DFT results

We ran PBEsol on La2GeCN4F2 (space group C2/m) and found that its hole mass (harmonic mean over directions) is 0.805 m_e, its shear modulus (Hill average) is 34.19 GPa, its Young's modulus (Hill average) is 85.97 GPa, its highest zone-centre vibration of the computed cell is 1999 cm⁻¹, its Poisson's ratio (Hill average) is 0.257 and its longitudinal speed of sound in a polycrystal is 4.447 km/s.
We ran r2SCAN on MgLi2SnSe4 (space group I-4) and found that its density is 3.799 g/cm³, its mean distance to the nearest neighbour is 2.550 Å, its lattice constant a is 5.981 Å, its lattice constant c is 11.55 Å and its mean distance from Li to its 4 nearest neighbours is 2.566 Å. When MgLi2SnSe4 (orthorhombic) is measured, the density is 3.867 g/cm³ (calculated from X-ray cell).
We ran mBEEF on GaIn3Sb2As2 (space group P3m1) and found that its formation energy is -0.21 eV/atom.
We ran r²SCAN+D3(BJ) on BiTeF (space group P3m1) and found that its lowest optical phonon at the zone centre (negative if imaginary) is 74.01 cm⁻¹.
When MnCuAs (space group P4/nmm) (-1% biaxial strain in the (001) plane) is calculated with r2SCAN (remark: not the ground state; doubtful: it relaxed to a cell whose proportions differ from the given one's by over 8%), the density of states within about 0.2 eV of the Fermi level is 0.398 states/eV per atom, the spin polarisation near the Fermi level is -21.28 %, the largest spin moment on one atom is 4.168 μB, the energy relative to the unstrained cell is 1.310 meV/atom and the mean in-plane stress, positive in tension is -1.204 GPa. When MnCuAs (tetragonal Cu2Sb type, P4/nmm) is measured, the ordered moment is 3.6 μB (film, for Mn, 300 K, neutron diffraction).
When AlCa3N3 (space group P4/mmm) is calculated with r2SCAN, the lowest optical phonon at the zone centre (negative if imaginary) is 120.7 cm⁻¹.
We ran B3LYP on PtK4P2S8 (space group P-1) and found that its lowest optical phonon at the zone centre (negative if imaginary) is 41.47 cm⁻¹.
When hexagonal ZrO (space group P-62m) is calculated with r2SCAN, the density of states within about 0.2 eV of the Fermi level is 0.029 states/eV per atom.
When MgBa2F6 (space group I4/mmm) is calculated with r2SCAN, the lattice constant a is 4.033 Å, the lattice constant c is 16.39 Å, the density is 5.145 g/cm³ and the mean distance to the nearest neighbour is 2.242 Å.
We ran r2SCAN on Cu8Ir (space group I4/mmm) (-0.75% uniaxial strain along [110]) and found that its computed band gap is 0.00 eV.
When GaIn2P3 (space group P3m1) is calculated with GFN1-xTB (tight binding), the volume is 24.9 Å³/atom.
We ran r²SCAN+rVV10 on ordered PbS0.5Se0.5 (space group I-42d) and found that its volume is 37.3 Å³/atom.